Calculated properties

InAlS3 (P6_3/mmc), neutral In self-interstitial, 30-atom supercell; DFT-LDA; calculated largest energy gap near the Fermi level 0.319 eV; calculated E_LUMO − E_HOMO 0.000 eV
Pb2TiSnO6 (Pmm2); DFT (PBE); calculated largest energy gap near the Fermi level 1.894 eV; calculated E_LUMO − E_HOMO 1.894 eV
magnesium titanate (C2/m), neutral O vacancy defect (5-fold site), 30-atom supercell; r2SCAN meta-GGA; calculated largest energy gap near the Fermi level 2.375 eV; calculated E_LUMO − E_HOMO 0.731 eV [measured: undoped MgTiO3 (geikielite, R-3): band gap = 3.7 eV]
ordered WSe0.25S1.75 (Cm), neutral S vacancy defect (site 5 of 7), 24-atom supercell; HSE06@PBE; calculated largest energy gap near the Fermi level 1.011 eV; calculated E_LUMO − E_HOMO 1.011 eV
clausthalite (lead selenide); rev-vdW-DF2; calculated largest energy gap near the Fermi level 0.337 eV; calculated E_LUMO − E_HOMO 0.337 eV [measured: band gap = 0.26 eV (rocksalt, direct)]
MgPb3I8 (P2/m), neutral H interstitial, 24-atom cell; HSE06@PBE; calculated largest energy gap near the Fermi level 1.381 eV; calculated E_LUMO − E_HOMO 1.354 eV; net spin magnetic moment per cell 1 Bohr magnetons; largest on-site spin moment 0.167 Bohr magnetons
GaAlAsP (I2_12_12_1); HSE06 hybrid DFT; calculated largest energy gap near the Fermi level 2.111 eV; calculated E_LUMO − E_HOMO 2.111 eV
Mg2Zr3O8 (P6_3mc), neutral Zr vacancy defect, 26-atom supercell; HSE06@PBE; calculated largest energy gap near the Fermi level 2.641 eV; calculated E_LUMO − E_HOMO 1.333 eV; net spin magnetic moment per cell 4 Bohr magnetons; largest on-site spin moment 0.473 Bohr magnetons
ordered W0.75Mo0.25S2 (Pmm2), neutral interstitial Li, 24-atom supercell; DFT (PBEsol); calculated largest energy gap near the Fermi level 0.750 eV; calculated E_LUMO − E_HOMO 0.000 eV [measured: W0.75Mo0.25S2 (alloy, P63/mmc): optical gap = 1.9 eV (1 layer, reflectance contrast at room temperature)]
inverse spinel magnesium gallate (Imma), neutral O vacancy defect (next to 3 Ga and 1 Mg), 28-atom supercell; HSE06@PBE; calculated largest energy gap near the Fermi level 2.256 eV; calculated E_LUMO − E_HOMO 2.256 eV
ordered Ge0.5Si0.5O2 (C222_1), neutral Si-on-Ge antisite defect, 24-atom supercell; HSE06@PBE; calculated largest energy gap near the Fermi level 6.615 eV; calculated E_LUMO − E_HOMO 6.615 eV
Sn2SiGeO8 (Immm), neutral Ge-on-Sn antisite defect, 24-atom supercell; WC; calculated largest energy gap near the Fermi level 0.968 eV; calculated E_LUMO − E_HOMO 0.968 eV
Sc4AlInN6 (C2/m), Zr substituting for Sc (site 1 of 2), 1 in 8; r²SCAN+rVV10; calculated largest energy gap near the Fermi level 1.186 eV; calculated E_LUMO − E_HOMO 0.000 eV
lithium niobite (LiNbO2), substitutional Ti impurity at the Nb site, +1% (0001) epitaxial strain, dopant fraction 1/8; DFT (PBEsol); calculated largest energy gap near the Fermi level 1.258 eV; calculated E_LUMO − E_HOMO 0.000 eV
ordered Si0.75Ge0.25O2 (R-3), substitutional Sb impurity at the Si site, 1 out of 6; r2SCAN meta-GGA; calculated largest energy gap near the Fermi level 1.690 eV; calculated E_LUMO − E_HOMO 0.000 eV
orthorhombic barium bromide, substitutional Se impurity at the Br site (3-fold site), 1 out of 16; r2SCAN meta-GGA; calculated largest energy gap near the Fermi level 2.843 eV; calculated E_LUMO − E_HOMO 1.093 eV
AlTaO4 (Pbcn), Nb substituting for Ta, 1 in 8; HSEsol; calculated largest energy gap near the Fermi level 4.681 eV; calculated E_LUMO − E_HOMO 4.681 eV
copper zinc germanium selenide (I-4), substitutional Mn impurity at the Cu site (site 1 of 2), with 10% manganese; HSEsol (remark: doubtful: the moment doesn't fit the electron count, so bands are partly filled on this k-mesh); calculated largest energy gap near the Fermi level 0.769 eV; calculated E_LUMO − E_HOMO 0.000 eV; net spin magnetic moment per cell 4.75 Bohr magnetons; largest on-site spin moment 4.115 Bohr magnetons [measured: undoped Cu2ZnGeSe4 (I-4): band gap = 1.38 eV (powder, diffuse reflectance)]
ordered MoS1.5Se0.5 (Pmm2); HSE06 hybrid DFT; calculated largest energy gap near the Fermi level 1.284 eV; calculated E_LUMO − E_HOMO 1.284 eV [measured: MoS1.5Se0.5 (alloy, P63/mmc): optical gap = 1.79 eV (1 layer, photoluminescence)]
Mg2Sn3O8 (P6_3mc), neutral O vacancy defect (next to 3 Sn), 26-atom supercell; r2SCAN meta-GGA; calculated largest energy gap near the Fermi level 1.669 eV; calculated E_LUMO − E_HOMO 1.669 eV
FePS3, neutral Fe vacancy in a sheet, 30-atom cell; HSEsol (remark: doubtful); calculated largest energy gap near the Fermi level 1.901 eV
InGa4P3As2 (Cm), neutral In-on-Ga antisite (site 2 of 4), 30-atom cell; HSE06@PBE; calculated largest energy gap near the Fermi level 0.863 eV; calculated E_LUMO − E_HOMO 0.863 eV
CdZrN2 (R-3m), neutral Cu interstitial, 28-atom cell; r²SCAN+rVV10; calculated largest energy gap near the Fermi level 2.003 eV; calculated E_LUMO − E_HOMO 0.000 eV
germanium (P-3m1), substitutional Si, -2% (0001) epitaxial strain, dopant fraction 1/36; HSE06 hybrid DFT; calculated largest energy gap near the Fermi level 0.641 eV; calculated E_LUMO − E_HOMO 0.641 eV
sodium tetraiodoaluminate (Pnma); BLYP+D3(BJ); calculated largest energy gap near the Fermi level 3.654 eV; calculated E_LUMO − E_HOMO 3.654 eV
Sn3SiC4 (P-43m); DFT (PBEsol); calculated largest energy gap near the Fermi level 1.624 eV; calculated E_LUMO − E_HOMO 1.624 eV
NaLiTa2O4 (P-3m1), at a (0001) biaxial strain of -0.8%; HSE06@PBE; calculated largest energy gap near the Fermi level 2.465 eV; calculated E_LUMO − E_HOMO 2.465 eV
kesterite CZTSe (I-4); PBEsol+D3(BJ) (remark: doubtful: the k-points may have missed a band edge, or a crossing of bands); calculated largest energy gap near the Fermi level 0.526 eV; calculated E_LUMO − E_HOMO 0.025 eV [measured: band gap = 1.0 eV (tetragonal)]
ordered Ga0.5Al1.5O3 (R3), neutral O vacancy defect (site 1 of 2), 40-atom supercell; HSE06@PBE; calculated largest energy gap near the Fermi level 3.807 eV; calculated E_LUMO − E_HOMO 3.807 eV [measured: Ga0.5Al1.5O3 (alloy, R-3c): band gap = 7.88 eV (film, XPS energy-loss onset)]
GaAl5N6 (P31m); DFT (PBEsol); calculated largest energy gap near the Fermi level 3.584 eV; calculated E_LUMO − E_HOMO 3.584 eV
6H-cadmium iodide (P3m1), substitutional Se impurity at the I site (site 3 of 6), with 16.7% selenium; HSE03; calculated largest energy gap near the Fermi level 1.926 eV; calculated E_LUMO − E_HOMO 0.000 eV; net spin magnetic moment per cell 1 Bohr magnetons; largest on-site spin moment 0.460 Bohr magnetons [measured: undoped CdI2 (hexagonal): band gap = 3.47 eV]
BaGaBO3H2 (P63/m); DFT (PBEsol); calculated largest energy gap near the Fermi level 3.415 eV; calculated E_LUMO − E_HOMO 3.415 eV